Calculated properties

According to MACE-MPA-0 (machine-learned potential), chalcopyrite GeP2Zn (I-42d) has an atomic volume of 21 Å3/atom. Experimentally, it has a volume of 20.05 Å³/atom (diffraction).

At the GGA-PBEsol level, a v_Au^× center in AuNaS (P6_3/mmc) (cell size N_atoms = 24) shows a theoretical E_LUMO − E_HOMO of 0.000 eV.

At the SevenNet-l3i5 (machine-learned potential) level, a (11-20)-oriented surface of AlCTa2 (R3m) (7.7 Å thick film) shows a surface formation energy of 2.3 J m⁻².

According to r²SCAN, a (110)-oriented surface of CsMoO3 (P2_1/m) (8.0 Å thick film) has a surface formation energy of 0.3 J m⁻².

At the MACE-MPA-0 (machine-learned potential) level, BaCu2P2 (P4/nmm) shows a VRH shear modulus G of 33.41 GPa, a Young's modulus (Voigt–Reuss–Hill average) of 86.50 GPa, a single-crystal elastic constant C11 of 108.0 GPa, a single-crystal elastic constant C12 of 57.72 GPa, a single-crystal elastic constant C13 of 48.36 GPa and a single-crystal elastic constant C33 of 107.2 GPa.

At the r²SCAN level, CoNi2Pd (P3m1) shows a lowest optical-branch frequency at the BZ center (negative for an imaginary mode) of 80.21 cm-1.

At the WC level, Pd6HfGe4 (P-6m2) shows a density of states N(E) averaged over approximately EF ± 0.4 eV of 0.362 states/eV per atom.

At the HSE06 level, a v_Pt^× center in AlHfLiPt (F-43m) (cell size N_atoms = 32) shows a theoretical maximum gap around the Fermi energy of 1.008 eV and a theoretical E_LUMO − E_HOMO of 1.008 eV.

According to TASK, ordered SrHf0.5Zr0.5O3 (P4/m) has a CBM effective mass of 0.55 m_e.

At the r²SCAN level, a (11-20)-oriented surface of CoIr3Ru3 (R3m) (5.3 Å thick film) (remark: doubtful) shows a density of states N(E) averaged over approximately EF ± 0.2 eV of 1.054 states/eV per atom, a spin polarization around the Fermi energy of -12.75 % and a highest spin magnetic moment among all atomic sites of 2.127 Bohr magnetons.

According to HSE06, a Sr_Ca center (13-fold site) in Ca4In2O (I4_1/amd) (sublattice concentration 1/16) has a density of states N(E) averaged over approximately EF ± 0.4 eV of 0.244 states/eV per atom.

At the GGA-PBEsol level, AsAuSn (P3m1) shows a compression modulus of 83 GPa.

At the r²SCAN level, a v_Ni^× center (site 1 of 3) in Al6CoNi3Ru2 (P3m1) (cell size N_atoms = 36) shows a density of states N(E) averaged over approximately EF ± 0.4 eV of 0.401 states/eV per atom.

According to MS-PBEl, a (100)-oriented surface of Pd3W (Pmmn) (6.8 Å thick film) (remark: doubtful: it includes the strain energy of another functional's geometry) has a surface formation energy of 2.0 J m⁻².

At the r²SCAN level, a (100)-oriented surface of AsBa2 (I4/mmm) (7.4 Å thick film) shows a surface formation energy of 0.4 J m⁻².

According to HSE06, ordered In0.5Ga0.5As0.5Sb0.5 (P222_1) has a theoretical E_LUMO − E_HOMO of 0.159 eV.

According to HSE12s, a (100)-oriented surface of Al2AsGa4Sb5 (C2) (19.2 Å thick film) has an ionization energy of 5.1 eV.

According to optB88-vdW, a Pd_Cu center in Al8Cu3Ru (Pm-3m) (sublattice concentration 1/6) has a density of states N(E) averaged over approximately EF ± 0.4 eV of 0.427 states/eV per atom.

According to r²SCAN, the (100) surface of In3Ga2As5 (C2) (4.7 Å film) has a surface formation energy of 1.0 J m⁻².

According to HSE06, Re substituting for Al in A15 Nb3Al (Pm-3n) (1 in 8) has a density of states N(E) averaged over approximately EF ± 0.4 eV of 0.886 states/eV per atom.

At the HSE06 level, Br substituting for O (site 1 of 2) in Cu4O3 (I41/amd) (1 in 12) (remark: doubtful: it includes the strain energy of another functional's geometry) shows an energy of substitution of 3.5 eV.

According to HSE06, a (11-20)-oriented surface of CaOSZn (P6_3mc) (3.7 Å thick film) has a surface formation energy of 0.6 J m⁻².

According to HSE06, a (101)-oriented surface of AgZr5 (P4/mmm) (12.2 Å thick film) has a density of states N(E) averaged over approximately EF ± 0.2 eV of 0.821 states/eV per atom.

According to r2SCAN+D3(BJ), a 2D form of ClH2HgN (Pmma) (2-layer slab) has a cleavage energy of 1.7 J m⁻².